According to SCAN+rVV10, tetragonal Ba2GaO4 [I4/mmm] has an energy of formation of -2.49 eV/atom. According to DFT (PBEsol), trigonal BaSrSe2O8 [P-3m1] has a bulk modulus of 48 GPa. According to PBE0, orthorhombic ScAgZrSe4 [Imma] has a calculated band gap of 1.64 eV. At the r2SCAN meta-GGA level, orthorhombic Al4CO4 [Cmc21] (under uniaxial strain of +1.5% in the [001] direction, other dimensions fixed) (remark: doubtful) shows a hole mass (harmonic mean over directions) of 6.926 m_e. According to GAM, TaRuSi [Pnma] has a density of states within about 0.4 eV of the Fermi level of 0.628 states/eV per atom. According to DFT (PBEsol), tetragonal BaLi2GeS4 [P-42c] has a mean electron mass of 0.37 m_e. According to DFT (PBEsol), Na2LaYS4 [P2/m] (on the lattice of Na2LaYSe4) has a calculated smallest direct gap of 2.560 eV. According to HSE06 hybrid DFT, rhombohedral GaAl4P4As [R3m] (shear strain of +1.2% between the [0001] and [11-20] directions) has an onset of strong absorption (10 per μm) of 3.896 eV, a reflectance at 589 nm of 24.35 %, a refractive index at 589 nm of 2.949, an extinction coefficient at 589 nm of 0.000, a refractive index at 193 nm of 2.410 and an extinction coefficient at 193 nm of 3.019. According to DFT-LDA, rhombohedral Ti2Zn3Rh3 [R-3m] has a density of states within about 0.2 eV of the Fermi level of 1.011 states/eV per atom. According to HSE06 hybrid DFT, Sr2Pd3CuBi4 [P-4m2] has a calculated band gap of 0.00 eV. According to HSE06 hybrid DFT, rhombohedral Ca3SO6 [R-3] has an energy of formation of -2.30 eV/atom. According to r²SCAN+rVV10, tetragonal Pt5Ni4Co [P4/mmm] has a net moment of 0.74 μB/atom. According to HSE06 hybrid DFT, tetragonal CoPtRh3Al3 [P4mm] (remark: without LO-TO splitting) has a top optical phonon of 431 cm-1. At the r2SCAN meta-GGA level, rhombohedral Pd4In3 [R-3] (under uniaxial strain of +2.25% in the [1-100] direction, other dimensions fixed) shows a mean distance to the nearest neighbour of 2.742 Å, a shortest distance from Pd to its first shell of neighbours of 2.724 Å and a longest distance from Pd to its first shell of neighbours of 3.649 Å. At the DFT (PBEsol) level, WMn2Al [P4/mmm] shows a density of states within about 0.2 eV of the Fermi level of 1.003 states/eV per atom, a mean Fermi velocity of 2.003 10⁵ m/s, a largest spin moment on one atom of 0.419 μB and an orbital moment of the most magnetic element of 0.031 μB. According to vdW-DF, tetragonal GaAl4As5 [I-4m2] (-1% uniaxial strain parallel to [110]) has a mean electron mass of 0.35 m_e. According to MACE-MPA-0 (machine-learned potential), L21 TiCu2Al (-1.2% (111) biaxial strain) has a volume of 13.5 Å³/atom. Measurements on unstrained TiCu2Al (Fm-3m) find a volume of 13.66 Å³/atom (diffraction). According to DFT-LDA, orthorhombic C2Cl4N3P [Cmcm] (external pressure of 1 GPa) has a volume of 16.1 Å³/atom. According to PET-OMat-S (machine-learned potential), tetragonal V3Ta2Al [P4/mmm] has a bulk modulus of 161 GPa. According to PBEsol+D3, monoclinic Ca4Cd2As2BiSb [Cm] (using the Ca4Mg2As2BiSb cell parameters) has a calculated band gap of 0.43 eV. According to AFQMC, β-quartz GeO2 [P6222] has a cohesive energy of 4.905 eV/atom. When GeO2 (rutile, P42/mnm) is measured, the cohesive energy is 340.9 kcal/mol. According to rev-vdW-DF2, CuAg3Mo2Te8 [F222] has a volume of 30.5 Å³/atom. At the optPBE-vdW level, tetragonal Zr2Ir3CuSi4 [P-4m2] (under biaxial strain of +3% in the (001) plane, other dimensions fixed) shows a calculated band gap of 0.00 eV. According to PBEsol+DMFT, tetragonal ZrTi2N3 [I4/mmm] (under uniaxial strain of -2.25% in the [110] direction, other dimensions fixed) has a largest lasting moment of a d shell in the paramagnet of 0.092 μB, a largest instantaneous moment of a d shell of 1.440 μB and a mass enhancement of the quasiparticles of 1.173.